Simulation summary

Crystal, Symmetry, Case, Method, Remark, Highest phonon wavenumber at q = 0 (without LO–TO splitting) [cm^-1], observed
Li2NaSb, R3m, -, DFT-PBEsol, doubtful; without LO-TO splitting, 399, -
calcium tellurate, P2/c, -, DFT-PBEsol, without LO-TO splitting, 777, -
TaScMg2O6, R3, +1.5% equibiaxial strain in (0001), DFT-PBEsol, without LO-TO splitting, 764, -
SrPdTe, I41md, -, DFT-PBEsol, without LO-TO splitting, 183, -
HfTeH2, I4mm, -, DFT-PBEsol, without LO-TO splitting, 1560, -
Ga4NAs2Sb, I-42m, -, DFT-r2SCAN, without LO-TO splitting, 523, -
Pd2PtHf, P4/mmm, -, vdW-DF2, without LO-TO splitting, 173, -
double perovskite tricalcium tungstate, -, sheared by +1.5% between the [100] and [010] axes, DFT-r2SCAN, without LO-TO splitting, 814, "unstrained Ca3WO6 (P21/c): highest zone-centre phonon = 810 cm⁻¹ (polycrystal, Raman)"
SrCaNI, P-3m1, -, vdW-DF-cx, without LO-TO splitting, 447, -
Ba6S5Te, C2/m, -, DFT-PBEsol, without LO-TO splitting, 216, -
SbNO, Cc, "biaxially strained by +1% in the (001) plane, cell otherwise fixed", DFT-HSE06, without LO-TO splitting, 930, -
As2SSe2, R-3m, -1.5% biaxial strain in the (0001) plane, DFT (LDA), without LO-TO splitting, 272, -